Computed values

Within r2SCAN+rVV10, GeI₂SnTe (space group P3m1) is found to have an average volume per atom of 34.4 Å^3/atom.

FeRuSi (space group P-3m1) was studied in GGA-PBE, where its average volume per atom equals 12.2 Å^3/atom.

Within r²SCAN, Hf2O(PO4)2 (space group Cmce) is found to have an average volume per atom of 13.1 Å^3/atom.

Within r²SCAN, AgSTe (space group Pmn2₁) is found to have an average volume per atom of 24.6 Å^3/atom.

HfTe₄ (space group P4/nmm) was studied in rev-vdW-DF2, where its average volume per atom equals 28.8 Å^3/atom.

NaS₆Th₂ (space group Pmm2) was studied in r2SCAN+rVV10, where its average volume per atom equals 25.4 Å^3/atom.

Ir₂ScZn (space group Fm3̄m) was studied in r²SCAN, where its average volume per atom equals 15.0 Å^3/atom.

Sb₂SrZn₂ (space group P3̄m1) was studied in r2SCAN+rVV10, where its average volume per atom equals 26.8 Å^3/atom. In experiments on Sb2SrZn2 (P-3m1), the volume is 27.06 Å³/atom (diffraction).

Ba₅O₂₈Rb₄W₇ (space group P4̄) was studied in r²SCAN, where its average volume per atom equals 18.3 Å^3/atom.

Cs2P2Se6 (space group Immm) was studied in r2SCAN+rVV10, where its average volume per atom equals 32.2 Å^3/atom.

corundum-type titanium(III) oxide was studied in GGA-PBEsol, where its average volume per atom equals 10.2 Å^3/atom. When Ti2O3 (R-3c) is measured, the volume is 10.53 Å³/atom (diffraction).

BrClF₄Sb₂ (space group Pm) was studied in r²SCAN, where its average volume per atom equals 23.8 Å^3/atom.

Within r²SCAN, CaZn₂ (space group P6/mmm) is found to have an average volume per atom of 21.5 Å^3/atom.

Within r2SCAN+rVV10, Na4TiS4 (space group Pnma) is found to have an average volume per atom of 22.5 Å^3/atom.

Cs₃Ge₄Pt (space group P4₂/mcm) was studied in r2SCAN+rVV10, where its average volume per atom equals 38.9 Å^3/atom.

Within r²SCAN, BLuNNi (space group P4/nmm) is found to have an average volume per atom of 10.8 Å^3/atom.

In₇LuNi₂ (space group I4/mmm) was studied in r²SCAN, where its average volume per atom equals 21.0 Å^3/atom.

BaCaSi₄ (space group P3̄m1) was studied in r²SCAN, where its average volume per atom equals 23.4 Å^3/atom.

Within r2SCAN+D4, CuHS (space group Pca2₁) is found to have an average volume per atom of 14.9 Å^3/atom.

Br₂Ca₂P₂Th (space group R3̄m) was studied in r2SCAN+rVV10, where its average volume per atom equals 28.2 Å^3/atom.

Within r²SCAN, Cl₃GeLi (space group R3̄) is found to have an average volume per atom of 26.0 Å^3/atom.

Within r2SCAN+rVV10, IPt₂Ra₂ (space group P6₃/mmc) is found to have an average volume per atom of 35.1 Å^3/atom.

Ba₅In₃PbTl₂ (space group P6̄m2) was studied in r²SCAN, where its average volume per atom equals 36.7 Å^3/atom.

rhombohedral copper scandium oxide was studied in HSE, where its average volume per atom equals 12.8 Å^3/atom. Experiment gives it a volume of 12.75 Å³/atom (diffraction).

Within r²SCAN, BHf₂Te MAX phase is found to have an average volume per atom of 18.7 Å^3/atom.

Within r²SCAN, Tc3B4C (space group P63/mmc) is found to have an average volume per atom of 9.1 Å^3/atom.

Within GGA-PBEsol, Ca₄IrLi₃N₄ (space group Cmmm) is found to have an average volume per atom of 15.4 Å^3/atom.

Th2BeSiB2 (space group Imm2) was studied in r²SCAN, where its average volume per atom equals 16.4 Å^3/atom.

Within r²SCAN, Mg₂Th (space group P6₃/mmc) is found to have an average volume per atom of 26.2 Å^3/atom. Experimentally, Mg2Th (Fd-3m) has a volume of 26.23 Å³/atom (diffraction).

Li₂Pt (space group Fm3̄m) was studied in HSE, where its average volume per atom equals 17.3 Å^3/atom. In experiments on Li2Pt (P6/mmm), the volume is 13.46 Å³/atom (diffraction).

Within r2SCAN+rVV10, P₂S₆Zr (space group P4₂/m) is found to have an average volume per atom of 23.7 Å^3/atom.

Within GGA-PBEsol, Hg₃Pb (space group Cmmm) is found to have an average volume per atom of 26.1 Å^3/atom.